Computed values

Al₃P₂As, thin (100)-oriented layer, ~8 Å slab cut parallel to the {110} planes of the cubic parent structure by optB86b-vdW -> ionization potential 5.8 eV
cadmoselite (CdSe), (101̄0) surface, 3.8 Å thick film by r2SCAN -> ionization potential 5.8 eV; vs measured: CdSe (P63mc): ionisation energy = 6.65 eV
InAlPSb in R3m, (112̄0) surface, 4.3 Å thick film by PBE+D3(BJ) -> ionization potential 5.3 eV
ScGaN₂ in Fd3̄m, (001) surface, 8.7 Å thick film by PBEsol -> ionization potential 4.3 eV
In2Ga2AlP5 in Cm, (010) surface, 7.9 Å film by PBEsol -> ionization potential 5.4 eV
Sn₃GeS₈ in P2/m, atomically thin sheet, 1-layer by PBE0@PBE -> ionization potential 7.6 eV
InAl₂P₃ in Imm2, (010) surface, 11.9 Å thick film by PBE -> ionization potential 5.5 eV
SiO₂, thin (0001)-oriented layer, roughly 7 Å in thickness, outermost O sites occupied by S by PBE -> ionization potential 7.1 eV
matlockite-type CaHBr, atomically thin sheet, 1-layer by LDA -> ionization potential 6.9 eV
Al5P3As2 in R3m, (11-20) surface, 5.9 Å film by PBE+D3(BJ) -> ionization potential 5.5 eV
rock salt SnSe in Fm3̄m, (001) surface, 17.8 Å thick film by PBE -> ionization potential 4.3 eV; vs measured: SnSe (orthorhombic (GeS-type, Pnma)): ionisation energy = 4.92 eV ((100) face, XPS secondary cut-off)
Ga₃AlN₄ in C2/m, (010) surface, 7.5 Å thick film by r2SCAN+D4 -> ionization potential 4.8 eV
CdSn5O6 in Pm, sheet, 2 layers by PBE+D3(BJ) (remark: doubtful) -> ionization potential 4.8 eV
zinc-blende AlAs in F-43m, (110) surface, 10.1 Å film by LAK -> ionization potential 5.7 eV; vs measured: AlAs (F-43m): ionisation energy = 6 eV
cubic GaN, (110) surface, 9.5 Å thick film by LDA -> ionization potential 6.2 eV; vs measured: GaN (P63mc): ionisation energy = 7.5 eV (p-type; sum of electron affinity and band gap)
SnCdSeTe in R3m, (112̄0) surface, 4.3 Å thick film by r2SCAN+SOC -> ionization potential 5.3 eV